Simulation summary

Within PBE, Ge5SiN8 (#82) is found to have a calculated largest Eg near the Fermi energy of 1.889 eV and a calculated energy separation between the highest filled and lowest empty states of 1.889 eV.

Within PBE, a Ba-for-Sr substitution (Ba(Sr)) (site 2 of 2) in Sr3Ca2O5 (#12) (1 in 9) is found to have a calculated largest Eg near the Fermi energy of 3.181 eV and a calculated energy separation between the highest filled and lowest empty states of 3.181 eV.

Within PBE0, neutral interstitial H (H(i)) in Rb2BrI (#123) (32-atom cell) is found to have a calculated largest Eg near the Fermi energy of 3.970 eV, a calculated energy separation between the highest filled and lowest empty states of 3.970 eV, a net magnetic moment of the simulation cell (spin only) of 1 Bohr magnetons and a highest spin moment of any atom of 0.333 Bohr magnetons.

BC8 carbon was studied in GFN1-xTB (tight binding), where its calculated largest Eg near the Fermi energy equals 2.820 eV and its calculated energy separation between the highest filled and lowest empty states equals 2.820 eV. In experiments on C (phase not stated), the band gap is 5.4 eV.

Within PBE, a neutral In vacancy (site 1 of 3) in YSc2In3N6 (P3m1) (36-atom cell) (remark: doubtful: the moment doesn't fit the electron count, so bands are partly filled on this k-mesh) is found to have a calculated largest Eg near the Fermi energy of 1.472 eV and a calculated energy separation between the highest filled and lowest empty states of 0.000 eV.

Within PBE, Hf3SnO8 (#215) is found to have a calculated largest Eg near the Fermi energy of 3.811 eV and a calculated energy separation between the highest filled and lowest empty states of 3.811 eV.

A Mg-for-Li substitution (Mg(Li)) in NaLiNb2O6 (#146) (1 in 4) was studied in PBE, where its calculated largest Eg near the Fermi energy equals 2.699 eV and its calculated energy separation between the highest filled and lowest empty states equals 0.000 eV.

Within HSE06@PBE, a neutral S-site vacancy (V(S)) (site 2 of 2) in AlInGa2S6 (#146) (30-atom cell) is found to have a calculated largest Eg near the Fermi energy of 1.773 eV and a calculated energy separation between the highest filled and lowest empty states of 1.773 eV.

A neutral Ga vacancy (4-fold site) in Ga2CS (R3m) (28-atom cell) was studied in rSCAN (remark: doubtful: the moment doesn't fit the electron count, so bands are partly filled on this k-mesh), where its calculated largest Eg near the Fermi energy equals 1.208 eV and its calculated energy separation between the highest filled and lowest empty states equals 0.000 eV.

Within HSE06@PBE, a Te-for-Se substitution (Te(Se)) (site 3 of 5) in Cd6SSe5 (#156) (1 in 15) is found to have a calculated largest Eg near the Fermi energy of 1.387 eV and a calculated energy separation between the highest filled and lowest empty states of 1.387 eV.

A Pb-for-Na substitution (Pb(Na)) (7-fold site) in Na4MnFeCl8 (#10) (25% Pb) was studied in HSE06 (remark: doubtful: the moment doesn't fit the electron count, so bands are partly filled on this k-mesh), where its calculated largest Eg near the Fermi energy equals 1.156 eV, its calculated energy separation between the highest filled and lowest empty states equals 0.000 eV, its net magnetic moment of the simulation cell (spin only) equals 8.5 Bohr magnetons and its highest spin moment of any atom equals 4.560 Bohr magnetons.

A Nb-for-Hf substitution (Nb(Hf)) in t-hafnia (under -2% of biaxial strain in the (001) plane, 1 in 8) was studied in PBEsol, where its calculated largest Eg near the Fermi energy equals 3.375 eV and its calculated energy separation between the highest filled and lowest empty states equals 0.000 eV. Experimentally, undoped HfO2 (monoclinic, P21/c) has a band gap of 6.0 eV (approximate).

A N-for-O substitution (N(O)) (site 5 of 6) in Zn3Ga2O6 (#160) (16.7% N) was studied in LDA, where its calculated largest Eg near the Fermi energy equals 0.359 eV and its calculated energy separation between the highest filled and lowest empty states equals 0.000 eV.

Cd3SSe2 (#8) was studied in BLYP, where its calculated largest Eg near the Fermi energy equals 0.790 eV and its calculated energy separation between the highest filled and lowest empty states equals 0.790 eV.

Within RPBE, a S-for-As substitution (S(As)) (site 1 of 2) in Al3P2As (#1) (1 in 4) is found to have a calculated largest Eg near the Fermi energy of 1.415 eV and a calculated energy separation between the highest filled and lowest empty states of 0.000 eV.

Within r2SCAN+D3(BJ), a neutral Al-on-Ga antisite defect (Al(Ga)) in GaAlO3 (#161) (40-atom cell) is found to have a calculated largest Eg near the Fermi energy of 4.812 eV and a calculated energy separation between the highest filled and lowest empty states of 4.812 eV. As measured, GaAlO3 (alloy, R-3c) has a band gap of 6.45 eV (film, XPS energy-loss onset).